1. La2Ni3AuAs4 in P-4m2, neutral nickel-on-gold antisite defect, 40-atom supercell, referenced to the pure elements: optB86b-vdW (remark: doubtful: it includes the strain energy of another functional's geometry) formation enthalpy -0.82 eV
2. Ga2Al2Sb3P in Pm: SevenNet-0 (machine-learned potential) Hill shear modulus 18.64 GPa, E_VRH 49.68 GPa, maximum zone-centre vibrational frequency of the computational cell 378.1 cm⁻¹, E_mix (ref. GaAlSb2 and GaAlP2, both R3m) 45.21 meV atom⁻¹, isotropic Poisson ratio (VRH) 0.333, Vickers hardness (empirical model) 2.814 GPa
3. MnNiP in P4/nmm: r²SCAN+rVV10 formation energy per atom -0.60 eV atom⁻¹
4. MnIr2Al3 in P4/mmm, (110) surface, 8.3 Å film: PBEsol+DMFT computed E_gap 0.00 eV
5. MgYPt2 in P4/mmm: rVV10 density of states N(E) averaged over approximately EF ± 0.2 eV 0.322 states/eV per atom
6. W3MoS4Se2Te2 in P3m1, neutral molybdenum monovacancy, 48-atom supercell, referenced to the pure elements: rVV10 (remark: doubtful) formation enthalpy 5.60 eV
7. Nb6WCN6 in P3m1: PBEsol+DMFT max. long-lived d moment (PM state) 0.040 Bohr magnetons, highest instantaneous on-site magnetic moment of the d electrons 1.619 Bohr magnetons
8. K6CuSi2O8 in P-1, sulfur dopant on an oxygen site (site 3 of 4), with 6.25% sulfur: r2SCAN (remark: doubtful) computed largest eigenvalue gap in the neighborhood of the Fermi level 1.185 eV
9. Mg3Cd3Zn2S8 in P-4: HSE06 computed largest eigenvalue gap in the neighborhood of the Fermi level 3.171 eV, computed HOMO-LUMO gap 3.171 eV
10. GeO2(100) surface in Pnma, 9.7 Å thick: HSE06 computed direct band gap 4.682 eV; vs observed: bulk GeO2 (rutile, P42/mnm): band gap = 4.68 eV (10 K, optical absorption)
11. BaAg4As2(001) surface in P42/mnm, 6.4 Å thick: r2SCAN surface formation energy 0.73 J m-2
12. ordered GaAs0.25Sb0.75 in Cm: PBEsol computed HOMO-LUMO gap 0.041 eV